Q: What does r²SCAN give for Sc6GeSe5 (Pmmm)?
A: The theoretical energy gap is 0.0 eV.

Task: estimate the r²SCAN result for tetragonal OsBaSi (P4/nmm).
Answer: theoretical energy gap 0.0 eV

Q: What does HSE give for In2Te2S (Imm2)?
A: The theoretical energy gap is 1.8 eV.

Q: What does HSE give for In3AlCl6 (Cmc21)?
A: The theoretical energy gap is 3.2 eV.

In experiments on Al4SiC4 (P63mc), the band gap is 2.5 eV (hexagonal wurtzite-type Al4SiC4, phase modulated spectroscopic ellipsometry).
Task: estimate the TASK result for hexagonal Al₄SiC₄.
Answer: theoretical energy gap 1.8 eV

Task: estimate the B3LYP result for tetragonal Sn₂BeCaP₄ (I-4).
Answer: theoretical energy gap 1.8 eV

Task: estimate the r²SCAN result for Mg5CuAu6 (Immm).
Answer: theoretical energy gap 0.0 eV

Q: What does HSE give for rhombohedral NdIn₃B₄O₁₂ (R32) (remark: 4f levels left out)?
A: The theoretical energy gap is 5.2 eV.